Computed values

RuSe2 in C2/m, sheet, 3 layers by r2SCAN+rVV10 -> electron affinity (EA) 4.5 eV
TaIrZn2(100) surface in I-4m2, slab thickness = 4.2 Å by PBEsol -> workfunction 4.1 eV
KSnBr3 in Cmcm, (100) surface, 8.6 Å film by HISS -> calculated E_g^dir 3.125 eV
Au3Cu in Cmmm by PBEsol -> volume per atom 16 Å^3/atom [expt.: Au3Cu (Pm-3m): volume 15.76 Å³/atom (diffraction)]
VHfTaC3(100) surface in I4mm, slab thickness = 9.4 Å by HSE06 (remark: doubtful: it includes the strain energy of another functional's geometry) -> surface formation energy 3.2 J m-2
SmRh2Ge2(100) surface in I4/mmm, slab thickness = 4.1 Å by HISS (remark: doubtful: it includes the strain energy of another functional's geometry) -> surface formation energy 1.5 J m-2
BaCrS3(10-10) surface in P63/mmc, slab thickness = 22.8 Å by HSE06 -> calculated E_g 0.0 eV
Cs2K2CdP2(11-20) surface in R-3m, slab thickness = 14.4 Å by HSE06 -> electron affinity (EA) 1.9 eV